Calculated properties

formula; space group; case; lab value; functional; remark; result
H3F2; P1, No. 1; -; -; r2SCAN+D3(BJ); doubtful; "lattice constant a 3.955 Å; lattice constant b 3.957 Å; lattice constant c 7.184 Å; longest distance from H to its first shell of neighbours 0.981 Å"
SnPtS4; P-3m1, No. 164; -; -; DFT-LDA; -; hole mass (harmonic mean over directions) 1.179 m_e
Pt2IrGe; Fmmm, No. 69; -; -; HSE; -; calculated band gap 0.00 eV
Cd2Hg2ZnS5; I-4m2, No. 119; (001) plane strained biaxially by -1.5%; -; HSE; -; volume 24.2 Å³ per atom
Heusler NbCo2Al; Fm-3m; -; saturation moment per atom 0.3375 μB; DFT-LDA; -; magnetic moment 0.44 μB per atom
Rb2NaInI4; P2/m, No. 10; -; -; GGA-PBEsol; -; electron effective mass 0.49 electron masses
TaPd2Al; P4/mmm; -; -; HSE; -; volume 15.0 Å³ per atom
WMoSi2C4; P3m1, No. 156; -; -; PET-OMat-S (machine-learned potential); -; formation energy 0.18 eV per atom
BaSr3Zn4O8; Pm, No. 6; -; -; GGA-PBEsol; -; "shear modulus (Hill average) 50.72 GPa; Young's modulus (Hill average) 130.6 GPa; highest zone-centre vibration of the computed cell 646.0 cm⁻¹; energy of mixing from SrZnO2 and BaZnO2 in the Pnma structure 8.336 meV/atom; Poisson's ratio (Hill average) 0.287; longitudinal speed of sound in a polycrystal 5.378 km/s"
cubic Laves phase TiCo2; -; +3% (110) biaxial strain, out-of-plane dimension fixed; -; MEAM (force field); -; lowest optical phonon at the zone centre (negative if imaginary) 86.98 cm⁻¹
Li2Mg2TlGaO6; C2; -0.75% biaxial strain in the (001) plane; -; r²SCAN; -; static dielectric constant 19.4
Ba2CaRuSe6; I4/m, No. 87; -; -; r²SCAN; -; volume 27.6 Å³ per atom